Simulation summary

Formula, Space group, System, expt., Method, Remark, Calculated smallest direct gap [eV]
MgHg2Te3, Imm2, at 6 GPa, -, DD-RSH-CAM, -, 1.573
Pb6S2Se3Te, P2/m, -, -, r2SCAN, -, 0.625
B2 BaTe, -, -, -, TASK, -, 2.382
CdZn3S4, R3m, -, "Cd0.25Zn0.75S (alloy, P63mc): band gap = 3.2 eV (film, optical absorption)", PBEsol+U, -, 1.548
ordered AlP0.75Sb0.25, Amm2, -2.4% uniaxial strain along [100], -, r2SCAN, -, 0.566
tetragonal SrTiO3, -, -1% uniaxial strain along [100], "unstrained SrTiO3 (I4/mcm): band gap = 3.2 eV (single crystal, 4.2 K, spectroscopic ellipsometry)", PBEsol0, -, 4.082
Pb4Hg2Se4TeS, Cm, -, -, AM05, doubtful: the gap is so narrow that the bands may be crossed or inverted, 0.464
BaSrMo2O8, Pm, -, "BaSrMo2O8 (alloy, I41/a): band gap = 4.71 eV (nanostructure, UV-visible absorption)", DSH, -, 7.646